First-principles data

Task: estimate the EAM (force field) result for Ag2PdAl3 (space group P3m1) (remark: doubtful: it relaxed to a cell whose proportions differ from the given one's by over 8%; without LO-TO splitting).
Answer: maximum zone-center phonon frequency (no LO-TO splitting) 268 1/cm

Task: estimate the WC result for zinc-blende TaC.
Answer: volume per atom 13.8 Å3/atom
In experiments on TaC (Fm-3m), the volume is 11.04 Å³/atom (diffraction).

Q: What does CHGNet 0.3.0 (machine-learned potential) give for D019 Fe3Ga (space group P63/mmc) (-2% biaxial strain in the (0001) plane)?
A: The strain energy is 5.739 meV atom⁻¹ and the average in-plane stress (σxx + σyy)/2 (tensile > 0) is -3.942 GPa.

Q: What does DFT-PBEsol give for PdNi12Ag3 (space group P4/mmm)?
A: The volume per atom is 11.8 Å3/atom.